Computed values

crystal  symmetry  case  experimental value  method  remark  result
SnHfPb2O6  I4mm  -  -  MACE-MPA-0 (machine-learned potential)  -  atomic volume 14.4 Å³ per atom
Ta2Nb2CN3  Cm  -  -  PET-MAD-S 1.6 (machine-learned potential)  -  bulk modulus 275 GPa
ordered AlP0.5As0.5  P-4m2  on the lattice of Ga2PAs  -  HSE06@PBE  -  calculated energy gap 1.85 eV
SnIn2Ag4Sb  Pmm2  -  -  GGA-PBE  -  cell length a 4.532 Å; cell length b 6.130 Å; cell length c 6.538 Å; ρ 8.242 g/cm³; mean nearest-neighbor separation 2.926 Å; shortest Sn–neighbor distance in the first coordination shell 2.943 Å
312 MAX phase Ti3C2Ge  -  -  -  GGA-PBEsol  doubtful: the average over energy may be far from the value at the Fermi level itself, and can even change the other way  N(E) within ~0.4 eV of E_F 0.309 states/eV per atom
Na2KSbCl6  P4/m  -  -  r2SCAN+rVV10  doubtful: it includes the strain energy of another functional's geometry  heat of formation -1.54 eV per atom
GaAlP2  Pmm2  -  -  GGA-PBEsol  -  atomic volume 20.3 Å³ per atom
ZrSSe  P3m1  -  ZrSSe (alloy, P-3m1): band gap 1.32 eV (optical absorption)  PBE+D3(BJ)  -  calculated energy gap 0.41 eV
GaScYN3  Imm2  -  -  MACE-MPA-0 (machine-learned potential)  -  heat of formation -1.13 eV per atom
Pt2NBr  P-4m2  -  -  GGA-PBEsol  -  atomic volume 16.1 Å³ per atom
GaAuSTe  Pm  -  -  PET-OMat-S (machine-learned potential)  -  lowest zone-centre optic mode frequency (negative when imaginary) 25.28 cm⁻¹
Sn3ZrS8  R-3m  -  -  GGA-PBE  -  second-order elastic constant C13 16.99 GPa; second-order elastic constant C33 74.80 GPa; second-order elastic constant C44 19.88 GPa; Poisson's ratio (Voigt–Reuss–Hill average) 0.243; polycrystalline longitudinal sound velocity 4.089 km/s; shear sound speed (polycrystalline) 2.382 km/s
TiZrCa2O6  P4/mmm  -  -  rigid-ion Morse (force field)  -  second-order elastic constant C44 81.18 GPa; Poisson's ratio (Voigt–Reuss–Hill average) 0.270; polycrystalline longitudinal sound velocity 8.691 km/s; shear sound speed (polycrystalline) 4.880 km/s; elastic Debye temperature θ_D 692.6 K
VNbTiN3  Imm2  +4.5% biaxial strain in the (100) plane, other dimensions held  -  DFT-LDA  -  mean nearest-neighbor separation 2.111 Å; shortest Ti–neighbor distance in the first coordination shell 2.066 Å; distance from Ti to its farthest first-shell neighbor 2.201 Å
Sn2Au2CuAg  Cmcm  -  -  GGA-PBEsol  -  N(E) within ~0.4 eV of E_F 0.321 states/eV per atom
GeHf5N8  Pm  -  -  revPBE  -  calculated direct gap E_g,dir 1.440 eV
HfSi2N4  Pm  -  -  GFN1-xTB (tight binding)  -  atomic volume 12.6 Å³ per atom
ordered W0.5Mo0.5N  P-6m2  on the lattice of TaMoN2  -  RPBE  -  calculated energy gap 0.00 eV
Zn8S5Se3  P3m1  -  -  r²SCAN  -  hole effective mass (harmonic mean over directions) 0.455 mₑ
Ga2Zn3Ag3  Amm2  -  -  MACE-MPA-0 (machine-learned potential)  -  lowest zone-centre optic mode frequency (negative when imaginary) 52.38 cm⁻¹
Co3Hf3Ge2Si  P-6  -  -  GGA-PBEsol  -  magnetic moment 0.03 μB/atom
Ti2MgO4 spinel  Fd-3m  -  -  LDA (VWN)  -  N(E) within ~0.4 eV of E_F 0.566 states/eV per atom; maximum site-projected spin moment 0.000 μ_B
pre-perovskite TiPbO3  I4/m  -  -  GGA-PBE  -  hole effective mass (harmonic mean over directions) 1.220 mₑ
RuLaBa2O6  R-3  at 10 GPa  RuLaBa2O6 (P-1) at ambient pressure: volume 15.59 Å³/atom (diffraction)  GGA-PBE  -  atomic volume 14.9 Å³ per atom
hexagonal CdSe  -  +2.4% biaxial strain in the (0001) plane, other dimensions held  -  r²SCAN  -  lowest zone-centre optic mode frequency (negative when imaginary) 37.43 cm⁻¹
Al2GaSc2P5  Imm2  -  -  DFT-LDA  -  heat of formation -0.68 eV per atom
SnHf2Pb3O9  P3m1  -  -  DFT-LDA  -  calculated energy gap 2.97 eV
Ga6P5As  Cm  -  -  r2SCAN+D3(BJ)  doubtful: it includes the strain energy of another functional's geometry  heat of formation -0.49 eV per atom
Ga2AsBi  P-4m2  -  -  PET-OMat-S (machine-learned potential)  doubtful: it relaxed to a cell whose proportions differ from the given one's by over 8%  atomic volume 23.2 Å³ per atom
Bi2Pd2Ba  P4/mmm  -  -  r²SCAN  without LO-TO splitting  ω_max(Γ) 161 cm⁻¹
Sc2YLaO6  P-6m2  -  -  PET-OMAD-S (machine-learned potential)  -  atomic volume 14.2 Å³ per atom
Ta5Ge3  I4/mcm  +0.75% biaxial strain in the (001) plane  -  GGA-PBE  -  atomic volume 17.0 Å³ per atom